{"formula": "rock-salt CdS", "sg": "Fm-3m", "case": "-1% [111] uniaxial strain", "xc": "PBEsol+D3", "average volume per atom [Å3/atom]": 19.3, "measured": "unstrained CdS (F-43m): volume 24.81 Å³/atom (diffraction)"}
{"formula": "TaCoSn", "sg": "F-43m", "case": "on the lattice of VCoSn", "xc": "PBEsol+DMFT", "largest long-lived d-shell local moment in the paramagnetic state [Bohr magnetons]": 0.037, "maximum instantaneous local moment of a d shell [Bohr magnetons]": 1.356}
{"formula": "In2PAs", "sg": "P3m1", "xc": "DFT-PBEsol", "lowest q = 0 optical phonon frequency ν_opt (minus sign if imaginary) [cm-1]": 35.68}
{"formula": "SrCuO2", "sg": "Cmcm", "case": "-3% biaxial (010) strain at constant perpendicular cell length", "xc": "DFT-PBEsol", "lowest q = 0 optical phonon frequency ν_opt (minus sign if imaginary) [cm-1]": 75.92}
{"formula": "YIn3GaN5", "sg": "R3m", "case": "at the lattice parameters of ScIn3GaN5", "xc": "DFT-r2SCAN", "nearest-neighbor distance averaged over all atoms [Å]": 2.074, "⟨d⟩ from the Y site to its 4 NNs [Å]": 2.180}
{"formula": "Hf3TiCN2", "sg": "I4mm", "xc": "DFT-HSE06", "formation enthalpy [eV per atom]": -1.31}
{"formula": "ZrSi2C3", "sg": "Imm2", "xc": "PET-MAD-S 1.6 (machine-learned potential)", "lowest q = 0 optical phonon frequency ν_opt (minus sign if imaginary) [cm-1]": 184.8}
{"formula": "Sc2SiTe", "sg": "R-3m", "case": "+2% biaxial strain in the (10-10) plane", "xc": "AM05", "average DOS within approximately ±0.2 eV of the Fermi level [states/eV per atom]": 0.236, "average electron speed at the Fermi level [10⁵ m/s]": 5.239, "energy difference ΔE with respect to the unstrained lattice [meV atom⁻¹]": 6.704, "half-trace of the in-plane stress tensor (compression negative) [GPa]": 2.237}
{"formula": "Ag4Zn2Si2Se3S5", "sg": "P1", "case": "+1.5% [100] uniaxial strain", "xc": "DFT-HSE06", "theoretical energy gap [eV]": 2.53}
{"formula": "Y2CoNiSe6", "sg": "R-3", "xc": "DFT-HSE06", "formation enthalpy [eV per atom]": -1.03}
{"formula": "chalcopyrite CuGaS2", "case": "biaxially strained by -0.75% in the (001) plane", "xc": "DFT-r2SCAN", "theoretical energy gap [eV]": 1.29, "measured": "unstrained CuGaS2 (chalcopyrite, I-42d): band gap 2.48 eV (polycrystal, 300 K, direct, photoacoustic spectroscopy)"}
{"formula": "In2GaAlAs4", "sg": "P-4m2", "case": "at the lattice parameters of In2GaAlSb4", "xc": "DFT-r2SCAN", "lowest q = 0 optical phonon frequency ν_opt (minus sign if imaginary) [cm-1]": 49.75}
{"formula": "zinc-blende BP", "sg": "F-43m", "case": "biaxially strained by -3.6% in the (111) plane", "xc": "GFN1-xTB (tight binding)", "theoretical energy gap [eV]": 1.79, "measured": "unstrained BP (F-43m): band gap 2.1 eV (indirect)"}
{"formula": "Fe5Pb", "sg": "P-3m1", "xc": "DFT-HSE06", "lowest q = 0 optical phonon frequency ν_opt (minus sign if imaginary) [cm-1]": 101.8}
{"formula": "Ba3BeN2Se", "sg": "P4/mmm", "xc": "DFT-r2SCAN", "average electron effective mass [m0]": 0.43}
{"formula": "AgInTe2", "sg": "I-42m", "xc": "DFT-r2SCAN", "remark": "without LO-TO splitting", "ω_max(Γ) [cm-1]": 207, "measured": "AgInTe2 (I-42d): highest zone-centre phonon 168 cm⁻¹ (far-infrared reflectivity)"}
{"formula": "AgCdSeF", "sg": "P4/nmm", "xc": "N12", "remark": "without LO-TO splitting", "ω_max(Γ) [cm-1]": 294}
{"formula": "LiLu2NbO6", "sg": "R3", "case": "at the lattice parameters of LiLa2NbO6", "xc": "DFT-r2SCAN", "lowest q = 0 optical phonon frequency ν_opt (minus sign if imaginary) [cm-1]": 111.2, "mean electronic dielectric constant ε_∞": 4.171, "polarization-averaged long-wavelength refractive index": 2.042, "birefringence (n_e − n_o)": -0.107}
{"formula": "wurtzite ZnO", "sg": "P6_3mc", "xc": "DFT-PBEsol", "calculated density [g/cm³]": 5.737, "nearest-neighbor distance averaged over all atoms [Å]": 1.969, "cell length a [Å]": 3.230, "unit-cell parameter c [Å]": 5.215, "⟨d⟩ from the Zn site to its 4 NNs [Å]": 1.971, "measured": "density 5.6 g/cm³ (pigment), a = 3.25, c = 5.206 Å (wurtzite, powder, biosynthesised at pH 12, crystallite size about 15 nm, X-ray diffraction)"}
{"formula": "PdCo8", "sg": "I4/mmm", "case": "+3% biaxial (001) strain at constant perpendicular cell length", "xc": "HSEsol", "remark": "doubtful: the cells may be in different spin or electronic states, so their differences needn't come from the stated change", "average DOS within approximately ±0.2 eV of the Fermi level [states/eV per atom]": 0.219, "spin polarization near the Fermi level [%]": -19.52, "maximum atom-resolved spin moment [Bohr magnetons]": 2.168, "energy difference ΔE with respect to the unstrained lattice [meV atom⁻¹]": -0.728, "half-trace of the in-plane stress tensor (compression negative) [GPa]": 4.072}
{"formula": "Ti4ZrC4", "sg": "I4/m", "xc": "r2SCAN+SOC", "average volume per atom [Å3/atom]": 11.9}
{"formula": "chalcostibite CuSbS2", "sg": "Pnma", "xc": "optB88-vdW", "remark": "without LO-TO splitting", "ω_max(Γ) [cm-1]": 330, "measured": "CuSbS2 (orthorhombic chalcostibite, Pnma): highest zone-centre phonon 332 cm⁻¹ (film, Raman spectroscopy)"}
{"formula": "B33 HfNi", "sg": "Cmcm", "xc": "DFT-r2SCAN", "average volume per atom [Å3/atom]": 16.0}
{"formula": "BaSr3Co2Pd2N2", "sg": "Fmmm", "case": "biaxially strained by +0.5% in the (010) plane", "xc": "DFT-r2SCAN", "average DOS within approximately ±0.2 eV of the Fermi level [states/eV per atom]": 0.405, "energy difference ΔE with respect to the unstrained lattice [meV atom⁻¹]": 0.647, "half-trace of the in-plane stress tensor (compression negative) [GPa]": 0.982}